Simulation summary

Q: What does PBEsol+SOC give for cubic PuPt2 (Fd-3m)?
A: The density of states within about 0.2 eV of the Fermi level is 2.255 states/eV per atom, the largest spin moment on one atom is 4.680 μB and the largest orbital moment on one atom, in size is 2.573 μB.

Q: What does r2SCAN give for monoclinic Al2SeS (P2_1/m) (same cell size and shape as Ga2SeS)?
A: The hole mass (harmonic mean over directions) is 0.563 m_e.

Task: estimate the B3LYP result for NaBiS2 (Fddd).
Answer: calculated band gap 1.69 eV
In the lab, NaBiS2 (alloy, Fm-3m) shows a band gap of 1.4 eV (nanostructure, optical absorption).

Task: estimate the PBEsol result for Rb2LiInH6 (Fm-3m).
Answer: transverse speed of sound in a polycrystal 2.453 km/s and elastic Debye temperature 335.3 K